Simulation summary

rock-salt RbI; HSE06; lattice constant a 7.449 Å; vs experiment: a = 7.34 Å
alpha-Cs$_{3}$Sb$_{2}$Cl$_{9}$ (P321, No. 150), at the r2SCAN+rVV10 geometry; evGW0; calculated smallest direct gap 4.18 eV; vs experiment: Cs3Sb2Cl9 (orthorhombic beta phase, Pnma): optical gap = 2.86 eV (UV-vis absorption)
beta-K$_{3}$AlF$_{6}$ (I4/m, No. 87); rev-vdW-DF2; lattice constant a 13.324 Å; c-axis lattice parameter 8.610 Å
BaDy2CuO5 (Pnma); HSE06 (remark: 4f moments left out); spin magnetic moment of Cu 0.71 Bohr magnetons
AgAuTe$_{4}$ (P2/c, No. 13); r2SCANh; lattice constant a 9.001 Å; lattice parameter b 4.648 Å; c-axis lattice parameter 10.195 Å; unit-cell angle β 123.81 degrees; vs experiment: b = 4.478 Å (X-ray structure refinement, on the paper's own axes)
pyrite FeS2 (Pa-3); r²SCAN; atomic volume 13.1 Å³/atom; vs experiment: volume = 13.24 Å³/atom (diffraction)
KAg$_{11}$V$_{4}$O$_{16}$ (Pbca, No. 61); HSE06; calculated smallest direct gap 2.37 eV
alpha-quartz-type GaAsO4 (P3121); GGA-PBEsol; K$_{0}$ 34 GPa
triclinic CuWO$_{4}$ (P$\bar{1}$, No. 2); revTPSS; heat of formation -1.52 eV per atom; vs experiment: formation enthalpy = -1105 kJ/mol, or -1.9088 eV/atom (298 K)
RbY(TeO$_{3}$)$_{2}$ (Pnma, No. 62); optB86b-vdW; heat of formation -2.02 eV per atom
spinel MnFe$_{2}$O$_{4}$, using the r2SCAN+U-optimized structure; HSE06; calculated smallest direct gap 1.63 eV
rutile-type FeF$_{2}$; PBE+U; heat of formation -2.61 eV per atom; vs experiment: formation enthalpy = -711.6 kJ/mol (298 K)
demicheleite-(Cl) (BiSCl); HSE06; calculated electronic band gap 2.80 eV; vs experiment: band gap = 1.9 eV (powder)
beta-GaS (P6$_{3}$/mmc, No. 194); r2SCAN+D4; ε$_{s}$ 8.0; vs experiment: static permittivity = 8.63 (average over crystal directions)
scheelite-type HfGeO$_{4}$; HSE06; K$_{0}$ 238 GPa; vs experiment: bulk modulus = 242 GPa (high-pressure angle-dispersive powder X-ray diffraction)
ZnCr2O4 (Fd-3m); BLYP (remark: in its own antiferromagnetic order); net magnetization 0.00 μB/atom
Rb$_{3}$Ta$_{2}$AsS$_{11}$ (Cc, No. 9); r²SCAN; lattice constant a 14.625 Å; lattice parameter b 13.113 Å; c-axis lattice parameter 9.742 Å; unit-cell angle β 98.78 degrees
orthorhombic Ag$_{2}$CrO$_{4}$, using the r²SCAN-relaxed structure; B3LYP; calculated smallest direct gap 2.88 eV
ZrSnS$_{3}$ (Pnma, No. 62); PBE0 (remark: the highest of several in any direction); long-wavelength LO phonon frequency ω$_{LO}$ 344 cm^-1
Ca(OH)$_{2}$ (P$\bar{3}$m1, No. 164); SCAN; heat of formation -2.04 eV per atom; vs experiment: formation enthalpy = -986 kJ/mol, or -2.04 eV/atom (298 K)
omeiite (OsAs$_{2}$) (Pnnm, No. 58); revTPSS; atomic volume 16.8 Å³/atom; vs experiment: volume = 16.66 Å³/atom (298 K, diffraction)
Mg3Al2Si3O12 (Ia-3d); rev-vdW-DF2; lattice constant a 11.512 Å; vs experiment: a = 11.459 Å (pyrope, synthetic end member)
Co3Sn2S2 (R-3m); LDA; spin magnetic moment of Co 0.26 Bohr magnetons; vs experiment: ordered moment = 0.3 μB (rhombohedral shandite, for Co, earlier transport measurements as cited)
Ba$_{3}$InS$_{4}$Cl (I4/mcm, No. 140); HSEsol; calculated electronic band gap 3.77 eV
YAG (Y3Al5O12) (Ia-3d), on the r2SCAN structure; evGW0; calculated smallest direct gap 7.74 eV; vs experiment: optical gap = 6.4 eV (garnet, single crystal)
rutile CrO$_{2}$; rVV10; longitudinal wave velocity v$_{l}$ 8.97 km s⁻¹; shear wave velocity 4.85 km s⁻¹; Debye temperature θ$_{D}$ 740 K
scheelite-type BaMoO$_{4}$ (I4$_{1}$/a, No. 88); vdW-DF3-opt2; heat of formation -2.74 eV per atom; vs experiment: formation enthalpy = -1538 kJ/mol (tetragonal)
C15 LaRu2 (Fd-3m); optB88-vdW; heat of formation -0.15 eV per atom
monoclinic Ba2 Cu1 O6 Te1 (C2/m); B3LYP (remark: it relaxed far from the starting structure); calculated electronic band gap 3.39 eV
LiF (Fm-3m); HSE06+D3; lattice constant a 3.937 Å; vs experiment: a = 4.027 Å (NaCl structure, 299 K)
kesterite Cu2ZnGeS4 (I-4, #82); r2SCAN+D3; atomic volume 18.2 Å³/atom
Ba$_{2}$V$_{4}$Te$_{3}$O$_{18}$ (C2/c, No. 15); r2SCANh; calculated smallest direct gap 4.07 eV